First-principles data

Calculations on ilmenite-type NiMnO₃ (+1.6% biaxial strain parallel to (0001), zero out-of-plane strain) with DFT (PBEsol) yield a calculated band gap Eg of 0.7 eV. When NiMnO3 (rhombohedral, R-3) is measured, the band gap is 2.2 eV (nanostructure, UV-visible absorption).
Calculations on trigonal HfSSe (space group P3m1) with GW (G₀W₀@LDA) yield a calculated band gap Eg of 1.1 eV.